First-principles data

Crystal & Space group & Case & Functional & Remark & Result & observed \\
\hline
Ti4Al3 & P6/mmm & - & r2SCAN+rVV10 & - & density 4.02 g/cm³; energy above competing phases 5 meV/atom; cohesive energy 4.81 eV/atom; states at Fermi level 0.51 per eV per atom & - \\
thiospinel CuTi2S4 & Fd-3m, #227 & - & r2SCAN+rVV10 & - & formation energy -1.38 eV per atom & - \\
orthorhombic HoNiAl2 & Cmcm, #63 & - & r2SCAN & 4f moments left out & net magnetic moment 0.00 μB per atom & - \\
orthorhombic NaCuS2 & Cccm, #66 & (1 1 0) face & r2SCAN & may be polar & surface energy 0.17 J/m² & - \\
tetragonal TiAu4 & I4/m, #87 & (1 2 1) face & r2SCAN & - & work function 4.95 eV & - \\
orthorhombic ZnRuO4 & Cmmm, #65 & (1 3 1) face & r2SCAN & - & work function 6.26 eV & - \\
TaCo2B2 & I4/mmm & (116) surface, no spin & r2SCAN & - & work function 4.49 eV & - \\
LaPt2GaSi & P4/nmm & (113) surface & r2SCAN & - & surface energy 1.30 J/m² & - \\
tetragonal CuCd2InSe4 & I-42m, #121 & - & AFQMC on cohesion (against r2SCAN+rVV10) & - & correction by AFQMC to the cohesive energy -0.13 eV per atom & - \\
YAu2 & I4/mmm & (112) surface & r2SCAN & - & surface energy 1.19 J/m² & - \\
monoclinic CaTb3Mn4O12 & Pm, #6 & - & r2SCAN & - & density 7.02 g/cm³; energy above competing phases 0 meV/atom; states at Fermi level 0.11 per eV per atom & - \\
BaTe2O6 & Cmcm & - & diffusion Monte Carlo on cohesion (with LDA's fixed nodes, against r2SCAN+rVV10) & - & correction by diffusion Monte Carlo to the cohesive energy -0.41 eV per atom & - \\
antiperovskite Mn4N & Pm-3m & - & r2SCAN & - & shear modulus 91 GPa; Young's modulus 224 GPa & - \\
inverse spinel NiAl2O4 & Imma, #74 & (1 0 3) face & r2SCAN+U & may be polar & surface energy 1.83 J/m² & - \\
monoclinic Mg4ZnO5 & C2/m, #12 & - & r2SCAN & - & bulk modulus 171 GPa & - \\
orthorhombic Zr2ZnC & Cmcm, #63 & - & the RPA on formation and cohesion (on r2SCAN's orbitals) & - & cohesive energy by the RPA 5.70 eV per atom & - \\
rock-salt LiI & - & no spin & r2SCAN & - & computed band gap 5.02 eV & LiI (NaCl structure, Fm-3m): band gap 6.1 eV \\
MgCr2S4 & Fd-3m & - & r2SCAN & - & volume 18.8 Å³ per atom & - \\
tetragonal Li2AgF6 & P4_2/mnm, #136 & - & HSE06 & - & computed least direct gap 2.35 eV; density 3.78 g/cm³; energy above competing phases 50 meV/atom & - \\
tetragonal BaNi2P2 & I4/mmm, #139 & - & anisotropic Eliashberg theory in r2SCAN & - & superconducting temperature by anisotropic Eliashberg theory in r2SCAN 3.7 K & superconducting temperature 2.5 K (by dc magnetisation, on a polycrystal) \\
tetragonal RbCaAs & P4/nmm, #129 & - & r2SCAN+rVV10 & - & volume 34.4 Å³ per atom & - \\
orthorhombic NbPS & Immm, #71 & - & r2SCAN & - & computed band gap 0.00 eV & band gap 0 eV (a metal, no gap) \\
Ba2MgB6O12 & R-3 & - & r2SCAN & - & volume 11.4 Å³ per atom & volume 11.57 Å³/atom (293 K, diffraction) \\
rhombohedral Th3AsN3 & R3m, #160 & - & derived from the RPA on the volume (on r2SCAN's orbitals) & - & mass of Th per volume by the RPA 8.47 g/cm³ & - \\
monoclinic CaC5H2O4N2·H2O & P2_1/c, #14 & - & r2SCAN & - & net magnetic moment 0.00 μB per atom & - \\
cubic LaMgNi4 & F-43m, #216 & - & r2SCAN & - & density 7.45 g/cm³; energy above competing phases -11 meV/atom; cohesive energy 4.28 eV/atom; states at Fermi level 0.63 per eV per atom & - \\
monoclinic Ca3SiBr2 & C2/m, #12 & - & r2SCAN & - & bulk modulus 28 GPa & - \\
orthorhombic Ti2Sn3O10 & Cmm2, #35 & - & AMSET (on r2SCAN's bands) & without piezoelectric scattering & mobility of electrons in the cell 7.8 cm²/(V s); mobility of holes in the cell 7.0 cm²/(V s) & - \\
zinc-blende GaAs & F-43m & - & HSE06, with r2SCAN's spin-orbit correction & - & computed band gap in the cell 1.34 eV & band gap 1.4 eV (zincblende) \\
orthorhombic Ho2S3 & Pnma, #62 & - & HSE06+D3 & - & volume 20.2 Å³ per atom & - \\
monoclinic Ba3Fe2O6 & P2_1/c, #14 & - & HSE06 & - & formation energy -2.33 eV per atom & - \\
D03 Fe3Al & - & - & r2SCAN+DMFT at 600 K with a fixed double counting & - & magnetic ions' share of the states at the poorer edge of the gap by DMFT, taken as 0 if there is no gap or a wide band sets it 0.00 % & - \\